Calculated properties

Formula; Symmetry; System; Method; Calculated E_gap [eV]; experiment
ordered W₀.₂₅Mo₀.₇₅O₃; -; two-dimensional crystal, +1% equibiaxial in-plane strain; GLLB-SC; 3.27; -
wurtzite gallium arsenide; -; -; HSE06@PBE; 1.26; GaAs (sphalerite, F-43m): band gap = 1.43 eV (at Γ)
Rb2FCl; Pma2; -0.5% uniaxial strain along [100]; DFT (PBE); 4.72; -
BiSbGa₂Te₆; Pm; ε = -2.25% along [010], all other strain components zero; vdW-DF-cx; 0.00; -
ordered In₀.₅Ga₀.₅N; P3m1; -; PBE0@PBE; 1.65; In0.5Ga0.5N (alloy, wurtzite, P63mc): band gap = 1.75 eV (film, 295 K, optical absorption)
ordered Sn₀.₅Ge₁.₅SiN₄; Pm; uniaxial strain ∥ [010]: -0.8%; HSE06@PBE; 3.61; -
ScYGaN3; C2/c; -; DFT (PBE); 0.98; -
ordered Sc₀.₅Al₀.₂₅Ga₀.₂₅N; P4/mmm; -; DFT (PBE); 0.17; -